Calculations on Sr2SbSnAs (P21/m) with PET-MAD-S 1.6 (machine-learned potential) yield a volume of 34.6 Å³/atom.

With DFT (r2SCAN), we obtain for K2NiF4-type Ca2SiO4 (I4/mmm) (+2% biaxial strain in the (100) plane) a volume of 10.9 Å³/atom. Experimentally, unstrained Ca2SiO4 (P21/c) has a volume of 12.32 Å³/atom (diffraction).

Calculations on orthorhombic WSi2C3 (#44) (+0.75% uniaxial strain along [001]) with DFT (r2SCAN) yield a volume of 11.2 Å³/atom.

Calculations on cubic LiVCoAl (#216) (+1.2% biaxial strain in the (001) plane) with hybrid DFT (HSE06) yield a volume of 11.7 Å³/atom.

Calculations on chalcopyrite silver gallium sulfide (+3% biaxial strain in the (110) plane) with PET-OMat-S (machine-learned potential) yield a volume of 22.9 Å³/atom. When unstrained AgGaS2 (I-42d) is measured, the volume is 21.30 Å³/atom (diffraction).

With DFT (r2SCAN), we obtain for tetragonal HgPbSe2 (#115) (+2% biaxial strain in the (110) plane) a volume of 34.6 Å³/atom.

Calculations on rhombohedral In2Al2P3Sb (#160) with HISS yield a volume of 24.8 Å³/atom.

With DFT (r2SCAN), we obtain for cubic Lu6AlGaN2 (#225) a volume of 19.4 Å³/atom.

With DFT (PBEsol), we obtain for tetragonal MgTaRh2 (#123) a volume of 15.3 Å³/atom.

Calculations on rhombohedral Ag3AuS2 (#166) with MACE-MPA-0 (machine-learned potential) yield a volume of 26.2 Å³/atom. Measurements on Ag3AuS2 (P4132) find a volume of 19.13 Å³/atom (diffraction).

With AM05, we obtain for trigonal Cd3HgS2Te2 (#156) (+1% uniaxial strain along [0001]) a volume of 30.0 Å³/atom.

Calculations on tetragonal molybdenum monoarsenide (#129) with DFT-LDA yield a volume of 15.0 Å³/atom.

With DFT-LDA, we obtain for cubic Rb2CaMgF6 (#225) a volume of 14.3 Å³/atom.

Calculations on monoclinic SnSi7 (#8) (+0.8% biaxial strain in the (001) plane) with DFT (PBEsol) yield a volume of 21.8 Å³/atom.

Calculations on orthorhombic Ta2Ru3Al (#65) with SevenNet-l3i5 (machine-learned potential) (remark: doubtful: it relaxed to a cell whose proportions differ from the given one's by over 8%) yield a volume of 15.3 Å³/atom.

With BEEF-vdW, we obtain for Y2PtAg (Amm2) a volume of 23.8 Å³/atom.

Calculations on tetragonal WPtNi2 (#119) with MACE-MPA-0 (machine-learned potential) yield a volume of 13.3 Å³/atom.

Calculations on trigonal Ba2Ca2O2SeTe (#156) with SevenNet-0 (machine-learned potential) yield a volume of 29.8 Å³/atom.

Calculations on tetragonal MgCdS2 (#115) (-1.2% biaxial strain in the (001) plane) with DFT (r2SCAN) yield a volume of 23.8 Å³/atom.

Calculations on In7N3Sb4 (R3) with DFT (PBEsol) yield a volume of 24.2 Å³/atom.

With DFT (r2SCAN), we obtain for Ta2AlC MAX phase (P63/mmc) (+1.2% biaxial strain in the (10-10) plane) a volume of 14.5 Å³/atom.

Calculations on ZnCdSSe (Cm) with rev-vdW-DF2 yield a volume of 24.7 Å³/atom.

With DFT (r2SCAN), we obtain for rhombohedral In2Al3As4Bi (#160) a volume of 26.8 Å³/atom.

With PET-OMAD-S (machine-learned potential), we obtain for orthorhombic GaAl5Sb6 (#21) a volume of 29.0 Å³/atom.